compound, symmetry, case, measured, theory, remark, result
YZn2, P6/mmm, (0001) face, -, r2SCAN meta-GGA, -, surface energy 1.26 J/m2
Cu2MgGeO4, P2/c, -, -, HSE06 with spin-orbit coupling, -, computed band gap 2.54 eV
Co12Pt17, I-43m, (100) face, -, r2SCAN meta-GGA, -, surface energy 1.87 J/m2
YIr3B, Cm, -, -, DFT (PBEsol), -, formation energy -0.65 eV/atom
GeTe, Pca21, -, "GeTe (distorted rock salt, R3m): band gap 0.6 eV", r²SCAN+D4, -, computed band gap 0.38 eV
Ba2ZnO3, Imm2, -, Ba2ZnO3 (C2/c): volume 17.36 Å³/atom (diffraction), r2SCAN meta-GGA, -, volume 17.7 Å³/atom
Li12SbAs3, Pm-3m, -, -, HSE06 hybrid DFT, -, volume 14.9 Å³/atom
Ag3VO4, P-43n, (110) surface, -, r2SCAN meta-GGA, -, surface energy 0.48 J/m2
Sc7HfW11SbO48, P1, -, -, r2SCAN meta-GGA, -, density 4.52 g/cm³; energy above competing phases 28 meV/atom; cohesive energy 6.57 eV/atom
Ir2AgP2Cl, I4/mmm, -, -, DFT (PBEsol), -, net magnetic moment 0.00 μB/atom
MgMo2O7, C2/c, -, -, HSE06 hybrid DFT, -, computed band gap 5.20 eV
kyanite (Al2SiO5), P-1, interstitial F atom, -, "the study of a defect (r²SCAN, against HSE06's band edges)", -, "defect's formation energy in mid-gap, under the growth that favours it 3.59 eV; mid-gap cost of interstitial F from its element 0.44 eV"
InAs3O9, P21/c, -, -, HSEsol, -, computed least direct gap 4.98 eV; computed band gap with spin-orbit coupling 4.84 eV; density 3.76 g/cm³; energy above competing phases 42 meV/atom
Pt4Cu, I4/m, -, -, r2SCAN meta-GGA, -, net magnetic moment 0.00 μB/atom
Co5Pt4, P4/mmm, -, -, r2SCAN meta-GGA, -, bulk modulus 224 GPa
Ba2PdSi, R3m, -, -, r²SCAN+rVV10, -, shear modulus 6 GPa; Young's modulus 16 GPa
Ce2Ta4C5, C2/m, -, -, r2SCAN meta-GGA, -, density 11.87 g/cm³; energy above competing phases -7 meV/atom; cohesive energy 7.71 eV/atom; states at Fermi level 0.52 per eV per atom
CsHf6O11N, C2/c, -, -, r2SCAN meta-GGA, -, density 6.62 g/cm³; energy above competing phases 97 meV/atom; cohesive energy 7.30 eV/atom
Sc5Se6S2, Immm, -, -, r²SCAN+rVV10, -, net magnetic moment 0.00 μB/atom
Mo3MnSi8, C2/m, -, -, r2SCAN meta-GGA, -, density 6.05 g/cm³; energy above competing phases 51 meV/atom; cohesive energy 5.15 eV/atom; states at Fermi level 0.07 per eV per atom
Sc2CBi, R-3m, -, -, r2SCAN meta-GGA, -, formation energy -0.77 eV/atom
Al24SnGe4TcO48, Cm, -, -, r2SCAN meta-GGA, the magnetic order is undecided, largest atomic moment 1.66 μB; magnetisation 0.04 T; lead of parallel spins over the best other order 0.0 meV per magnetic atom
Mg3CdO4, Cmmm, -, -, r2SCAN meta-GGA, -, computed least direct gap 3.33 eV
CuTaF6, R-3, -, -, r2SCAN meta-GGA, -, bulk modulus 16 GPa
carborundum (SiC), P-3m1, -, "SiC (hexagonal, P63mc): density 3.21 g/cm³ (293 K); SiC (phase not stated): cohesive energy 1190 kJ/mol", r²SCAN+rVV10, -, density 3.20 g/cm³; energy above competing phases 67 meV/atom; cohesive energy 6.52 eV/atom
Mn3WO6, R-3, -, -, r2SCAN meta-GGA, -, net magnetic moment 0.00 μB/atom
Na12Ce7O19(O2), P1, -, -, HSE06 hybrid DFT, -, computed band gap 3.64 eV
HfSnO4, P2/c, (11-1) face, -, r2SCAN meta-GGA, -, ionization energy 7.20 eV
Hf4C2N, C2/m, "neutral N vacancy, N-rich", -, r2SCAN meta-GGA, -, formation energy 3.22 eV
Ti2BeGe3Te, P4/nmm, -, -, r2SCAN meta-GGA, -, formation energy -0.44 eV/atom
Co3Pt, Pmma, -, -, r2SCAN meta-GGA, -, volume 12.2 Å³/atom
Rh3In6Te, Fmm2, -, -, RPBE, +0.64 eV and +0.45 eV on other faces, adsorption energy of O by RPBE 0.91 eV